Calculated properties

tetragonal Ti3TaIn2 (space group P4/mmm, No. 123), at 7.5 GPa
functional: LAK
average volume per atom: 18.3 Å³ per atom

orthorhombic Li2CdCl2Br2 (space group Cmmm, No. 65)
functional: DFT-LDA
average ε∞: 3.578
long-wavelength refractive index n∞ averaged over polarisation directions: 1.891

tetragonal BaCdAl (space group I4/mmm, No. 139)
functional: HSE06 hybrid DFT
incompressibility: 17 GPa

rhombohedral HfSeH2 (space group R3m, No. 160), -1.5% biaxial strain in the (0001) plane
functional: MACE-MPA-0 (machine-learned potential)
minimum optical phonon frequency ω_min at the Γ point (imaginary modes negative): 152.3 cm^-1

tetragonal TiIr4Al5 (space group P4/mmm, No. 123)
functional: MACE-MPA-0 (machine-learned potential)
C44: 123.7 GPa
isotropic Poisson ratio (VRH): 0.307
speed of sound (longitudinal, polycrystalline): 5.475 km s⁻¹
polycrystalline transverse sound velocity: 2.892 km s⁻¹
elastic Debye temperature θD: 398.0 K

orthorhombic TiSi3C4 (space group Pmm2, No. 25), -0.5% biaxial strain in the (001) plane
functional: PBEsol+DMFT
maximum dynamically screened moment of a d shell in the paramagnetic state: 0.027 μ_B
largest instantaneous d-electron local moment: 1.430 μ_B

L12 Ni3Fe, +1.2% biaxial strain in the (001) plane
functional: r2SCAN meta-GGA
theoretical Eg: 0.00 eV

orthorhombic K2MgH3F (space group Immm, No. 71), +1% biaxial strain in the (001) plane
functional: r2SCAN+D3(BJ)
strain energy per atom: 0.715 meV/atom
mean in-plane normal stress in the tension-positive convention: 0.742 GPa

orthorhombic Sc2Al3AgSe8 (space group Imm2, No. 44)
functional: rev-vdW-DF2
theoretical Eg: 0.27 eV

monoclinic V3GaO8 (space group Cm, No. 8), -1.2% uniaxial strain along [010]
functional: PBEsol+DMFT
maximum dynamically screened moment of a d shell in the paramagnetic state: 1.027 μ_B
largest instantaneous d-electron local moment: 1.704 μ_B

Zn5S2SeTe2 (space group Cm), -1% biaxial strain in the (001) plane
functional: GGA-PBEsol
average volume per atom: 22.8 Å³ per atom

hexagonal TiCu2 (space group P6/mmm, No. 191)
functional: BEEF-vdW
remark: without LO-TO splitting
highest Γ-point phonon frequency: 234 cm^-1

cubic Li3As (lithium arsenide) (space group Pm-3n, No. 223)
functional: GGA-PBEsol
average volume per atom: 14.4 Å³ per atom
measured: Li3As (P63/mmc): volume = 16.27 Å³/atom (diffraction)

rhombohedral NaScS2 (space group R3m, No. 160)
functional: r2SCAN meta-GGA
average volume per atom: 20.4 Å³ per atom

orthorhombic NbNi2 (space group Cmcm, No. 63), +0.8% biaxial strain in the (001) plane
functional: GGA-PBEsol
density of states within about 0.2 eV of the Fermi energy: 0.829 states/eV per atom
mean in-plane normal stress in the tension-positive convention: 2.498 GPa

orthorhombic VAl (space group Cmmm, No. 65)
functional: r2SCAN meta-GGA
remark: without LO-TO splitting
highest Γ-point phonon frequency: 340 cm^-1